DFT results

Rb$_2$AgAsS$_4$ [P$\bar{1}$, No. 2] | r2SCAN+rVV10 | calculated rate of change of the minimum vertical gap with the natural logarithm of volume -0.47 eV | incompressibility K 20.4 GPa
Sr$_2$YF$_8$ [P$\bar{1}$, No. 2] | r2SCAN | calculated rate of change of the minimum vertical gap with the natural logarithm of volume 4.14 eV | relative change in magnetic moment per unit volumetric strain, (dM/M)/(dV/V) 0.13 | incompressibility K 49.8 GPa
LaBi$_3$Te$_6$ [P2$_1$/m, No. 11] | r2SCAN+rVV10 | calculated rate of change of the minimum vertical gap with the natural logarithm of volume -0.01 eV | incompressibility K 32.1 GPa
BiScSe3 [R3m] | r2SCAN+rVV10 | calculated rate of change of the minimum vertical gap with the natural logarithm of volume 2.96 eV | incompressibility K 34.2 GPa
CsPrP4O12 [P21] | r2SCAN (remark: 4f levels left out) | calculated rate of change of the minimum vertical gap with the natural logarithm of volume -2.03 eV | incompressibility K 48.3 GPa
calcite-type CoCO$_3$ | r2SCAN+U | calculated rate of change of the minimum vertical gap with the natural logarithm of volume 0.51 eV | relative change in magnetic moment per unit volumetric strain, (dM/M)/(dV/V) 0.07 | incompressibility K 128 GPa; vs measured: bulk modulus = 125 GPa (calcite structure, powder, 300 K, high-pressure energy-dispersive XRD)
Ag$_4$CdSi$_2$S$_7$ [Cc, No. 9] | r2SCAN | calculated rate of change of the minimum vertical gap with the natural logarithm of volume -2.91 eV | incompressibility K 50.8 GPa
Bi$_3$In$_4$S$_{10}$ [P$\bar{1}$, No. 2] | r2SCAN | calculated rate of change of the minimum vertical gap with the natural logarithm of volume 0.36 eV | incompressibility K 46.2 GPa
MgMnMo2N4 [P2/c] | r2SCAN | calculated rate of change of the minimum vertical gap with the natural logarithm of volume 3.14 eV | relative change in magnetic moment per unit volumetric strain, (dM/M)/(dV/V) 0.41 | incompressibility K 255 GPa
RbCrP$_2$Se$_5$S$_2$ [C2, No. 5] | r2SCAN+rVV10 | calculated rate of change of the minimum vertical gap with the natural logarithm of volume 0.76 eV | relative change in magnetic moment per unit volumetric strain, (dM/M)/(dV/V) 0.12 | incompressibility K 20.3 GPa
LaScO$_2$Se [Cmcm, No. 63] | r2SCAN | calculated rate of change of the minimum vertical gap with the natural logarithm of volume -1.80 eV | incompressibility K 81.6 GPa
W$_2$MoSe$_6$ [P3m1, No. 156] | r2SCAN+rVV10 | calculated rate of change of the minimum vertical gap with the natural logarithm of volume -0.98 eV | incompressibility K 34.8 GPa
Zn$_2$SiTe$_4$ [I$\bar{4}$2m, No. 121] | r2SCAN+rVV10 | calculated rate of change of the minimum vertical gap with the natural logarithm of volume 1.22 eV | incompressibility K 35.8 GPa
Ba$_3$NiSb$_2$O$_9$ [P$\bar{3}$m1, No. 164] | r2SCAN+U | calculated rate of change of the minimum vertical gap with the natural logarithm of volume -5.43 eV | relative change in magnetic moment per unit volumetric strain, (dM/M)/(dV/V) -0.01 | incompressibility K 141 GPa
Bi$_3$Al$_5$O$_{12}$ [Ia$\bar{3}$d, No. 230] | r2SCAN | calculated rate of change of the minimum vertical gap with the natural logarithm of volume -2.06 eV | incompressibility K 175 GPa
TiO(SeO$_4$) [Pnma, No. 62] | r2SCAN | calculated rate of change of the minimum vertical gap with the natural logarithm of volume -1.82 eV | incompressibility K 86.3 GPa